Calculated properties

We ran WC on GaO₂SY [P4mm] and found that its calculated band gap is 1.77 eV.

We ran r2SCAN+D3(BJ) on Al₂AsGaP₂ [I4̄m2] and found that its calculated band gap is 1.87 eV.

We ran vdW-DF2 on ilmenite-type magnesium metastannate [R3̄] and found that its calculated band gap is 2.19 eV. In the lab, MgSnO3 (phase not stated) shows an optical gap of 3.38 eV (film, direct allowed, spray-deposited from 1:1 Mg:Sn solution, annealed at 500 C, Tauc plot).

We ran HSE06 hybrid DFT on CuTaO3 [C2/m] and found that its calculated band gap is 2.89 eV. Measurements on CuTaO3 (R-3c) find a band gap of 2.23 eV (powder, diffuse reflectance).

We ran DFT-LDA on ordered Hf₀.₂₅Zr₀.₂₅Ti₀.₅S₂ [P3m1] (-3% strain applied along the [112̄0] axis) and found that its calculated band gap is 0.00 eV.

We ran HSE06 hybrid DFT on BaSe₂ (barium diselenide) [I4/mcm] and found that its calculated band gap is 1.72 eV.

When Cs₂H₂Pd [I4/mmm] is calculated with DD-PBE0, the calculated band gap is 2.55 eV.

When F₂IK [P6₃/mmc] ((101̄0) in-plane biaxial strain of -3%) is calculated with HSEsol, the calculated band gap is 2.88 eV.

We ran SCAN on ordered Cs₀.₅K₀.₅CaSb [P4mm] and found that its calculated band gap is 1.83 eV.

We ran DFT (PBEsol) on ordered HgGeP₁.₅Sb₀.₅ [C2] and found that its calculated band gap is 0.00 eV.

When Cu₂Ti [Fd3̄m] is calculated with PBEsol+SOC, the calculated band gap is 0.00 eV.

When Ca₄MgSr [P4/mmm] is calculated with r2SCAN meta-GGA, the calculated band gap is 0.00 eV.

When VCu2 [Immm] (on the lattice of VNi2) is calculated with HSE06 hybrid DFT, the calculated band gap is 0.00 eV.

When Al₂NP [R3m] is calculated with HSE06 hybrid DFT, the calculated band gap is 0.33 eV.

We ran evGW@r2SCAN on YHBrI [P63mc] (at 1 GPa) and found that its calculated band gap is 5.36 eV.

When ordered NbAs₀.₂₅P₀.₇₅ [C2] ((001) in-plane biaxial strain of +0.75%) is calculated with HSE12s, the calculated band gap is 0.00 eV.

When AlF₅KRb [Pmmm] ([010], [100] shear strain component = +4.5%) is calculated with vdW-DF3-opt2, the calculated band gap is 6.03 eV.

When ordered CdBeS₀.₅Te₁.₅ [P3m1] is calculated with HSE06 hybrid DFT, the calculated band gap is 1.23 eV.

When ordered Mg₀.₅Hg₀.₅S [C2/m] (using the MgHgSe₂ cell parameters) is calculated with GW (G0W0 from PBEsol), the calculated band gap is 2.59 eV.

When orthorhombic tridymite (silicon dioxide) [C222₁] (-1% strain applied along the [001] axis) is calculated with DFT-LDA, the calculated band gap is 5.52 eV. As measured, unstrained SiO2 (quartz, P3121) has a band gap of 9.0 eV (approximate).

When Rb₂ZrCl₆ (rubidium hexachlorozirconate) [R3̄] ((112̄0) in-plane biaxial strain of +2.4%) is calculated with HSE06+D3(BJ), the calculated band gap is 4.87 eV.

When AlCu₄Sc [F4̄3m] is calculated with HSEsol, the calculated band gap is 0.00 eV.

We ran r2SCAN meta-GGA on Pd₂Si₂Sr [I4/mmm] and found that its calculated band gap is 0.00 eV.

When ordered Sr₀.₂₅Ca₀.₇₅O [Pm3̄m] is calculated with RS-DDH, the calculated band gap is 6.03 eV.